First-principles data

rhombohedral Mo₂VTa₂ in R3̄m, #166; r2SCAN+SOC; V/N: 16.0 A^3/atom
cubic Cu₃AsSe₄ in P4̄3m, #215; vdW-DF3-opt2; V/N: 21.6 A^3/atom
rhombohedral Al₃GaBAs₅ in R3m, #160; r2SCAN; V/N: 21.1 A^3/atom
hexagonal CuHfGe in P6₃/mmc, #194; optB88-vdW; V/N: 16.2 A^3/atom
Ti2PdAg in Fm-3m; r2SCAN; V/N: 16.6 A^3/atom
tetragonal Pb₃GeSe₄ in P4/mmm, #123; PBEsol; V/N: 26.9 A^3/atom
monoclinic PbHfGe₂O₈ in P2/m, #10; PET-OMat-S (machine-learned potential); V/N: 11.7 A^3/atom
triclinic HgCd₂S₂Se in P1, #1; HSE06; V/N: 23.9 A^3/atom
rhombohedral Zn₄BeS₄Te in R3m, #160; PET-OMAD-S (machine-learned potential); V/N: 19.8 A^3/atom
orthorhombic Ga₃AlZn₄Y₂ in C222, #21; r2SCAN+rVV10; V/N: 17.7 A^3/atom
hexagonal Hf₂SiN in P6₃/mmc, #194; MS2; V/N: 14.5 A^3/atom
V2Os in P-3m1; PET-OMat-S (machine-learned potential); V/N: 13.6 A^3/atom
cubic InRh₂Sc in Fm3̄m, #225; r2SCAN+SOC; V/N: 16.3 A^3/atom
rhombohedral ordered Ge₀.₅Si₃.₅C in R3m, #160, biaxially strained by -3% in the (0001) plane; HSE03; V/N: 15.6 A^3/atom
hexagonal NiBaS₃ in P6₃/mmc, #194; PET-OMAD-S (machine-learned potential); V/N: 20.3 A^3/atom
Ga4N3As in Pmm2; r2SCAN; V/N: 13.7 A^3/atom
CdHg4STe4 in Imm2; SOGGA; V/N: 32.1 A^3/atom
monoclinic ordered NbAs₀.₂₅P₀.₇₅ in Cm, #8; HSE03; V/N: 16.1 A^3/atom
tetragonal FeInCu₂Se₄ in I4̄2m, #121; PBEsol; V/N: 22.1 A^3/atom
CuAuC8N6 in Cm; r2SCAN+D3(BJ) (remark: doubtful: it relaxed to a cell whose proportions differ from the given one's by over 8%); V/N: 14.3 A^3/atom
alpha-MgCl₂ in R3̄m, #166; r2SCAN+D3(BJ); V/N: 22.1 A^3/atom; vs experiment: volume = 21.88 Å³/atom (diffraction)
Cd3Zn2STe4 in Cm; HISS; V/N: 30.0 A^3/atom
orthorhombic Ga₂In₂PAs₃ in Pmm2, #25; MS-B86bl; V/N: 25.4 A^3/atom
trigonal Ti₄Ta₂C₃ in P3m1, #156; r2SCAN+SOC; V/N: 13.3 A^3/atom